Compound	Symmetry	experimental value	Functional	Remark	Result
TaNiNdCaO6	P2_1, monoclinic	-	r2SCAN+U	4f levels left out	calculated direct band gap 4.13 eV
silver orthomolybdate	Fd-3m, cubic	optical gap = 3.38 eV (the highest of five samples, the lowest being 3.30 eV, at an unstated temperature, by diffuse reflectance, on a powder)	HSE06	-	calculated direct band gap 3.60 eV; calculated energy gap including spin-orbit interaction 3.51 eV
Ca2Sr2GeTe2	Fdd2, orthorhombic	-	HSE06	-	calculated direct band gap 1.74 eV; calculated energy gap including spin-orbit interaction 1.46 eV
bismuth oxytelluride	P-3m1, trigonal	-	HSE06	-	calculated direct band gap 1.79 eV; calculated energy gap including spin-orbit interaction 0.51 eV; crystal density 9.19 g/cc; E_hull (compound itself excluded from the hull) 121 meV atom⁻¹
Hf5O9S	P2_1/c, monoclinic	-	HSE06	-	calculated direct band gap 3.28 eV
perovskite barium hafnium sulfide	-	-	HSE06	-	calculated direct band gap 2.04 eV
Ti2LaBaO5N	Pmc2_1, orthorhombic	-	HSE06	-	calculated direct band gap 2.53 eV; calculated energy gap including spin-orbit interaction 2.50 eV; crystal density 6.24 g/cc; E_hull (compound itself excluded from the hull) 36 meV atom⁻¹
Zn2InAlAs2S2	P21	-	r2SCAN	-	calculated direct band gap 1.46 eV
orthorhombic bismuth triselenide	-	Bi2Se3 (quintuple-layer structure, R-3m): band gap = 0.3 eV (ARPES)	r2SCAN	-	calculated direct band gap 1.27 eV
Ga15La8TlO36	Pm, monoclinic	-	r2SCANh	-	calculated direct band gap 3.83 eV; calculated energy gap including spin-orbit interaction 3.84 eV; crystal density 6.06 g/cc; E_hull (compound itself excluded from the hull) 97 meV atom⁻¹
In2Ag2Te3S	C2, monoclinic	-	r2SCAN+rVV10	-	calculated direct band gap 0.60 eV
BaZn3N3H6F5	P1, triclinic	-	HSE06	-	calculated direct band gap 4.85 eV; crystal density 3.15 g/cc
Rb2Mg5B4N8	C2/c	-	HSE06	-	calculated direct band gap 3.78 eV
Na11AgBiNb3O16	Cm	-	r2SCANh	-	calculated direct band gap 2.35 eV; E_hull (compound itself excluded from the hull) 18 meV atom⁻¹
CaBe2As2	Pnma	-	HSE06	-	calculated direct band gap 1.06 eV; calculated energy gap including spin-orbit interaction 1.00 eV
Cr9Si2O15(CH3)2(BO3)	P-1, triclinic	-	r2SCAN+U+rVV10	-	calculated direct band gap 3.02 eV